Calculated properties

[PBE+D3(BJ)] ordered InP0.75As0.25 (R3m, No. 160): calculated smallest direct gap = 0.178 eV
[DFT-PBEsol] ordered Sn0.125Si0.375Ge0.5 (P-4m2, No. 115), -0.8% [001] uniaxial strain: calculated smallest direct gap = 0.236 eV
[DFT-PBE] MgHgZnS3 (P3m1) (remark: doubtful: the gap is so narrow that the bands may be crossed or inverted): calculated smallest direct gap = 0.580 eV
[DFT-PBEsol] α-NaFeO2-type sodium indate (R-3m, No. 166), at the lattice parameters of CuInO2: calculated smallest direct gap = 1.288 eV [observed: unstrained NaInO2 (rhombohedral delafossite, R-3m): band gap = 3.9 eV (powder, diffuse reflectance spectroscopy)]
[DFT-HSE06] SnHf2GeO8 (P2/m, No. 10): calculated smallest direct gap = 3.707 eV
[HSEsol] lithium bismuth oxide (Li3BiO4) (Pmn21, No. 31): calculated smallest direct gap = 2.762 eV
[BLYP] ZnCd4SeS4 (Cm, No. 8), +1.2% [010] uniaxial strain: calculated smallest direct gap = 0.886 eV
[PBE0@PBE] InAl3O6 (Cm): calculated smallest direct gap = 4.990 eV